HSE06+D3(BJ) run on C8H8Br4 (space group No. 14), under 1.5 GPa finished: calculated band gap = 4.48 eV
PBEsol run on Ca2AsI (space group No. 156) finished: atomic volume = 33.3 Å3/atom [experiment: Ca2AsI (R-3m): volume = 31.10 Å³/atom (diffraction)]
DD-RSH-CAM run on SrGeH6 (space group No. 225) finished: calculated min. direct gap = 4.470 eV
HSE06 run on CsCdCoH6 (space group No. 149), under 12 GPa finished: calculated min. direct gap = 4.219 eV, hole effective mass (harmonic mean over directions) = 0.660 m0